Computed values

## C (carbon), nanosheet, isotropic in-plane strain of +1.6%
WC results
remark: without LO-TO splitting
ω_max(Γ): 1495 cm^-1

## BiSc3Se2Te4, sheet
PET-MAD-S 1.6 (machine-learned potential) results
remark: without LO-TO splitting
ω_max(Γ): 252 cm^-1

## Cl₆NiRu, nanosheet, isotropic in-plane strain of -1%
MACE-MPA-0 (machine-learned potential) results
remark: without LO-TO splitting
ω_max(Γ): 308 cm^-1

## monoclinic Ir₂PdPtSi₄ (Pm, monoclinic)
PET-MAD-S 1.6 (machine-learned potential) results
remark: without LO-TO splitting
ω_max(Γ): 415 cm^-1

## tetragonal FeRu₃Si₂Zn₂ (I4mm, tetragonal)
MACE-MPA-0 (machine-learned potential) results
remark: without LO-TO splitting
ω_max(Γ): 319 cm^-1

## rhombohedral ZnGeN₂ (zinc germanium nitride) (R3̄m, rhombohedral)
MACE-MPA-0 (machine-learned potential) results
remark: without LO-TO splitting
ω_max(Γ): 524 cm^-1
observed: ZnGeN2 (Pna21): highest zone-centre phonon 785.9 cm⁻¹ (single crystal, polarized micro-Raman)

## cubic BeS (beryllium sulfide) (F4̄3m, cubic), at the lattice parameters of BeSe
DFT-PBE results
remark: without LO-TO splitting
ω_max(Γ): 423 cm^-1

## trigonal Al₃AsSb₂ (P3m1, trigonal), -3% biaxial strain parallel to (112̄0)
PET-MAD-S 1.6+D3(BJ) (machine-learned potential) results
remark: without LO-TO splitting
ω_max(Γ): 382 cm^-1

## Sr2CaRu3O9 (Cmmm)
SevenNet-0 (machine-learned potential) results
remark: without LO-TO splitting
ω_max(Γ): 621 cm^-1

## MgHgZn2O4 (P3m1), +4.5% shear strain between [0001] and [1-100]
DFT-PBE results
remark: without LO-TO splitting
ω_max(Γ): 557 cm^-1

## hexagonal-diamond Ge (P63/mmc), +2.4% biaxial strain in the (0001) plane, other dimensions held
DFT-PBEsol results
remark: without LO-TO splitting
ω_max(Γ): 282 cm^-1
observed: unstrained Ge (4-layer polytype, P63/mmc): highest zone-centre phonon 299 cm⁻¹ (powder, Raman)

## B4 zinc oxide, [11̄00] axis strained uniaxially by -0.8%
MACE-MPA-0 (machine-learned potential) results
remark: without LO-TO splitting
ω_max(Γ): 506 cm^-1
observed: unstrained ZnO (P63mc): highest zone-centre phonon 551.7 cm⁻¹ (single crystal, 10 K, inelastic neutron scattering)